MoSi6W2 in #21, (001) surface plane, 6.6 Å slab / PBE / work function φ 4.34 eV
GaInTe2 in #166, (11-20) surface plane, 8.5 Å slab / r2SCAN+rVV10 / work function φ 4.76 eV
CuO4Sn3 in #107, isolated sheet, 2L / LDA (remark: doubtful) / work function φ 4.77 eV
Co2MnTi in #225, (110) surface plane, 8.0 Å slab / RPBE (remark: doubtful) / work function φ 4.33 eV
HfN2Zr in #59, (001) surface plane, 11.0 Å slab / r2SCAN / work function φ 3.65 eV
STi in #187, (11-20) surface plane, 8.2 Å slab / PBE / work function φ 3.69 eV
CuNi3Sn2 in Immm, (001) surface, 19.1 Å film / PBE / work function φ 4.42 eV
L12 Al3Hf, (111) surface plane, 7.0 Å slab / PBE / work function φ 4.45 eV
full-Heusler MnNi2Sb, (110) surface plane, 4.2 Å slab / PBEsol / work function φ 4.47 eV
GaSb, (100) slab, ~11 Å thick, outermost Sb replaced by P / r2SCAN / work function φ 4.61 eV
Fe2Mn in #69, (001) surface plane, 11.9 Å slab / PBE / work function φ 4.60 eV
C in R-3m, sheet, 1 layer / r2SCAN (remark: doubtful) / work function φ 4.30 eV [experiment: C (P63/mmc): work function = 4.8 eV (film, 7 layers, Kelvin probe force microscopy in ultra-high vacuum)]
As2Ni4Zr in #136, (001) surface plane, 5.6 Å slab / WC / work function φ 4.35 eV
CNNb2 in #166, (11-20) surface plane, 7.8 Å slab / PBE / work function φ 3.73 eV
BiSbTe3, neutral Te_Bi center in a sheet, 20-atom simulation cell / r2SCAN (remark: doubtful) / work function φ 4.87 eV
HfSnSe4 in P2/m, sheet, 2 layers / LDA / work function φ 6.01 eV